Computed values

Sr3Fe2GaO9 [P-3m1], substitutional vanadium on the iron site, 1 in every 6 substituted
functional: r²SCAN+rVV10
N(E) within ~0.4 eV of EF: 0.104 states/eV per atom
DOS spin polarization near EF: 68.08 %
total magnetization of the cell: 18 Bohr magnetons
largest on-site spin moment: 3.229 Bohr magnetons

Hf4BN2 [Cmcm]
functional: optPBE-vdW
remark: doubtful: the average over energy may be far from the value at the Fermi level itself, and can even change the other way
N(E) within ~0.4 eV of EF: 0.377 states/eV per atom

Ti3W3Al2C4 [P3m1]
functional: hybrid DFT (HSE06)
N(E) within ~0.4 eV of EF: 0.362 states/eV per atom

Ti3PtO [I4/mcm], Zr substituting for Ti (15-fold site), 16.7% Zr
functional: hybrid DFT (HSE06)
N(E) within ~0.4 eV of EF: 0.680 states/eV per atom

CrWN2 [Cm]
functional: vdW-DF-cx
N(E) within ~0.4 eV of EF: 0.464 states/eV per atom
largest on-site spin moment: 2.259 Bohr magnetons

Mg2La3Au3Sn [Amm2], Zn substituting for Mg, 1 in 8
functional: DFT (PBEsol)
N(E) within ~0.4 eV of EF: 0.643 states/eV per atom

Zr3PdCu2Al3 [P-62m], Au_Cu defect, 1 in every 12 substituted
functional: DFT (r2SCAN)
N(E) within ~0.4 eV of EF: 0.494 states/eV per atom

CoAl3 [P63/mmc]
functional: OFR2
N(E) within ~0.4 eV of EF: 0.218 states/eV per atom

perovskite Ti3AlC, Nb_Al defect, x_Nb = 14.3%
functional: HSE03
N(E) within ~0.4 eV of EF: 0.471 states/eV per atom

Sc4IrNiCu2 [R-3m], neutral V_Ir defect, supercell of 32 atoms
functional: BEEF-vdW
N(E) within ~0.4 eV of EF: 0.771 states/eV per atom

NiPt [C2/m]
functional: hybrid DFT (HSE06)
N(E) within ~0.4 eV of EF: 0.301 states/eV per atom
DOS spin polarization near EF: -20.06 %
largest on-site spin moment: 1.263 Bohr magnetons
observed: Ni0.5Pt0.5 (alloy, Fm-3m): ordered moment = 0.28 μB (for Ni, magnetic diffuse neutron scattering)

HfPt6Ag [P4/mmm], neutral Ag_Pt defect (next to 2 Ag, 2 Hf and 8 Pt), supercell of 32 atoms
functional: DFT (LDA)
N(E) within ~0.4 eV of EF: 0.745 states/eV per atom

SrCuNiP2 [I-4m2], Ag_Ni defect, 1 in every 5 substituted
functional: r²SCAN+rVV10
N(E) within ~0.4 eV of EF: 0.267 states/eV per atom

TaMo4 [I4/mmm], Mn_Mo defect (8-fold site), 1 in every 20 substituted
functional: hybrid DFT (HSE06)
N(E) within ~0.4 eV of EF: 0.387 states/eV per atom
DOS spin polarization near EF: 12.32 %
total magnetization of the cell: 2.369 Bohr magnetons
largest on-site spin moment: 3.891 Bohr magnetons

B2 RuAl, Bi_Ru defect, 1 in every 16 substituted
functional: DFT (r2SCAN)
N(E) within ~0.4 eV of EF: 0.564 states/eV per atom

La2Rh3ZnSi4 [P-4m2], neutral V_Si defect (site 2 of 3), supercell of 40 atoms
functional: DFT (r2SCAN)
N(E) within ~0.4 eV of EF: 0.602 states/eV per atom

Zr2Zn3Ga3 [Pmmm], Ge_Ga defect (next to 2 Ga, 6 Zn and 4 Zr), 1 in every 12 substituted
functional: r²SCAN+SOC
N(E) within ~0.4 eV of EF: 0.248 states/eV per atom

ordered Hf0.5Zr0.5NbSi [I4mm], Bi_Si defect (next to 4 Hf, 4 Nb and 1 Zr), 1 in every 10 substituted
functional: r²SCAN+SOC
N(E) within ~0.4 eV of EF: 0.436 states/eV per atom

Ca3Mg3Pd5AuGa6 [P31m], middle dopant–dopant configuration
functional: HISS
N(E) within ~0.4 eV of EF: 0.324 states/eV per atom

Ta4B7P [P6/mmm], far pair
functional: DFT (PBEsol)
N(E) within ~0.4 eV of EF: 0.346 states/eV per atom

TiTa2 [I4/mmm], Sn substituting for Ta, 1 in 18
functional: DFT (r2SCAN)
N(E) within ~0.4 eV of EF: 1.365 states/eV per atom

FeZn2Al6 [P-62m], neutral V_Zn defect, supercell of 27 atoms
functional: BEEF-vdW
N(E) within ~0.4 eV of EF: 0.525 states/eV per atom

IrRhCo2 [I-4m2], neutral Co_Ir defect, supercell of 36 atoms
functional: DFT (PBEsol)
N(E) within ~0.4 eV of EF: 1.418 states/eV per atom
DOS spin polarization near EF: -11.43 %
total magnetization of the cell: 22.77 Bohr magnetons
largest on-site spin moment: 1.692 Bohr magnetons

TaNiGe [Pnma]
functional: SG4
N(E) within ~0.4 eV of EF: 0.558 states/eV per atom

YSc2N [R-3m], neutral Y-on-Sc antisite, 36-atom cell
functional: DFT (LDA)
N(E) within ~0.4 eV of EF: 0.972 states/eV per atom

FePd6Cu2 [Fmmm]
functional: DFT (PBEsol)
N(E) within ~0.4 eV of EF: 0.818 states/eV per atom
DOS spin polarization near EF: -24.86 %
largest on-site spin moment: 3.248 Bohr magnetons

filled skutterudite LaRu4As12 [Im-3]
functional: MS-PBEl
N(E) within ~0.4 eV of EF: 0.388 states/eV per atom

AgCd2GaO4 [I-42m]
functional: rMS-RPBEl
remark: doubtful: the average over energy may be far from the value at the Fermi level itself, and can even change the other way
N(E) within ~0.4 eV of EF: 0.255 states/eV per atom

Mg2CoAl3 [P63/mmc], neutral Mg vacancy, 36-atom cell
functional: hybrid DFT (HSE06)
N(E) within ~0.4 eV of EF: 0.402 states/eV per atom

DyNi2Ge2 [I4/mmm], Si_Ge defect, x_Si = 25%
functional: HSE03
N(E) within ~0.4 eV of EF: 0.490 states/eV per atom
DOS spin polarization near EF: -6.78 %
total magnetization of the cell: 10.27 Bohr magnetons
largest on-site spin moment: 5.062 Bohr magnetons

CoNi2CuAl4 [R-3m], neutral V_Cu defect, supercell of 32 atoms
functional: r²SCAN+rVV10
N(E) within ~0.4 eV of EF: 0.351 states/eV per atom

TiNbRu2 [P4/mmm]
functional: HISS
N(E) within ~0.4 eV of EF: 0.479 states/eV per atom